{"formula": "MgHgI2", "case": "(11-20) film, about 8 Å thick (on the ordered crystal's own axes), with Cl for the outermost I", "xc": "DFT-LDA", "ionization potential [eV]": 5.31}
{"formula": "(11-20)-oriented Sr2Au2PAs surface", "sg": "P-6m2", "case": "d_slab = 8.8 Å", "xc": "sX-LDA", "ionization potential [eV]": 4.01}
{"formula": "strontium gold tin selenide (SrAu2SnSe4)", "sg": "I222", "case": "(010) facet, d_slab = 7.9 Å", "xc": "r2SCAN meta-GGA", "ionization potential [eV]": 5.79}
{"formula": "PbZnTe2", "sg": "R3m", "case": "sheet, 1 layer", "xc": "DFT-LDA", "remark": "doubtful", "ionization potential [eV]": 5.73}
{"formula": "(100)-oriented BaCuSeF surface", "sg": "P4/nmm", "case": "d_slab = 6.2 Å", "xc": "HISS+SOC", "ionization potential [eV]": 4.12, "observed": "BaCuSeF (P4/nmm): ionisation energy = 5.17 eV (film, XPS/UPS)"}
{"formula": "rubidium indium iodide (RbIn4I5)", "case": "(100) film, ~11 Å slab cut parallel to the {310} planes of the cubic parent structure", "xc": "mTASK", "remark": "doubtful: the run may have ended in a false, metastable or unconverged electronic or spin state", "ionization potential [eV]": 4.63}
{"formula": "potassium vanadium bromide (K2VBr6)", "sg": "C2/m", "case": "(001) facet, d_slab = 5.9 Å", "xc": "r2SCAN meta-GGA", "ionization potential [eV]": 6.29}
{"formula": "(010)-oriented Cu2ZnSiSSe3 surface", "sg": "Cm", "case": "d_slab = 15.4 Å", "xc": "r2SCAN+rVV10", "ionization potential [eV]": 5.47}
{"formula": "CuAlTe2", "sg": "Pm", "case": "sheet, 1 layer", "xc": "r2SCAN+D3(BJ)+SOC", "ionization potential [eV]": 4.57}
{"formula": "KZn4P3", "sg": "R-3m", "case": "(11-20) surface, 10.0 Å film", "xc": "DFT (PBEsol)", "ionization potential [eV]": 4.20}
{"formula": "tin titanium oxide (SnTiO3)", "case": "sheet", "xc": "HSE06 hybrid DFT", "ionization potential [eV]": 6.05}
{"formula": "TeSe2", "sg": "C2/m", "case": "sheet, 2-layer", "xc": "r2SCAN+rVV10", "ionization potential [eV]": 5.24}
{"formula": "(010)-oriented Ag2Cu2TeO6 surface", "sg": "C2/m", "case": "d_slab = 8.8 Å", "xc": "HSEsol", "remark": "not the ground state; doubtful: this k-mesh is coarse for a metal", "ionization potential [eV]": 6.15}
{"formula": "(010)-oriented MgAg2SiSSe3 surface", "sg": "Cm", "case": "d_slab = 12.2 Å", "xc": "r2SCAN meta-GGA", "ionization potential [eV]": 5.92}
{"formula": "LaOAt", "case": "neutral O vacancy in a sheet, 24-atom cell", "xc": "HSE06 hybrid DFT", "ionization potential [eV]": 4.08}
{"formula": "lead cadmium selenide (Pb2CdSe3)", "sg": "P-3m1", "case": "(10-10) facet, d_slab = 14.6 Å", "xc": "HSE06 hybrid DFT", "ionization potential [eV]": 5.13}
{"formula": "(110)-oriented chalcopyrite ZnSiSb2 surface", "case": "d_slab = 10.7 Å", "xc": "r2SCAN+D4", "ionization potential [eV]": 4.85}
{"formula": "Mg2CdSe2Te", "sg": "Cmc21", "case": "(100) surface, 13.0 Å film", "xc": "DFT (PBEsol)", "ionization potential [eV]": 5.93}
{"formula": "(010)-oriented double perovskite Sr2YSbO6 surface", "case": "d_slab = 8.8 Å", "xc": "rev-vdW-DF2", "ionization potential [eV]": 5.96}
{"formula": "InGa5Te3Se3", "case": "sheet", "xc": "DFT (PBEsol)", "remark": "doubtful", "ionization potential [eV]": 5.17}
{"formula": "lithium calcium silver phosphide (Li2CaAg2P2)", "sg": "R-3m", "case": "(11-20) facet, d_slab = 10.6 Å", "xc": "r2SCAN+SOC", "ionization potential [eV]": 4.27}
{"formula": "Sc2MoO6", "sg": "P42/mnm", "case": "(001) surface, 13.9 Å film", "xc": "HISS", "ionization potential [eV]": 5.63}
{"formula": "PdGeS3", "sg": "Cmc21", "case": "sheet, 2 layers", "xc": "DFT-LDA", "ionization potential [eV]": 5.68}
{"formula": "TlHF2", "case": "(100) film, around 9 Å in thickness, indices relative to the ordered structure's axes, outermost F exchanged for Cl", "xc": "sX-LDA", "ionization potential [eV]": 7.93}
{"formula": "potassium tin fluoride (KSnF3)", "sg": "R-3", "case": "(10-11) facet, d_slab = 5.3 Å", "xc": "DFT-LDA", "ionization potential [eV]": 5.41}
{"formula": "C3NH5Br", "case": "I-for-Br substitution in a sheet, 1/4 substitution", "xc": "HSEsol", "remark": "doubtful", "ionization potential [eV]": 7.18}
{"formula": "RhPCl2", "case": "As substituting for P in a sheet, 1 in 9", "xc": "MS1", "remark": "doubtful", "ionization potential [eV]": 7.15}
{"formula": "(11-20)-oriented KGeO6I surface", "sg": "P312", "case": "d_slab = 10.1 Å", "xc": "DFT (PBEsol)", "ionization potential [eV]": 6.73}
{"formula": "Ga2AlN2P", "sg": "Imm2", "case": "(100) surface, 10.2 Å film", "xc": "GAM", "ionization potential [eV]": 5.39}
{"formula": "manganese cobalt oxide (MnCoO4)", "sg": "C2/m", "case": "sheet, 3-layer", "xc": "MGGAC", "ionization potential [eV]": 8.87}
{"formula": "zinc hafnium nitride (ZnHfN2)", "sg": "R-3m", "case": "(11-20) facet, d_slab = 6.6 Å", "xc": "r2SCAN meta-GGA", "ionization potential [eV]": 4.60}
{"formula": "Fr2SnI4", "case": "(100) film, about 12 Å thick (on the ordered crystal's own axes), with Cl for the outermost I", "xc": "HSE06 hybrid DFT", "ionization potential [eV]": 4.95}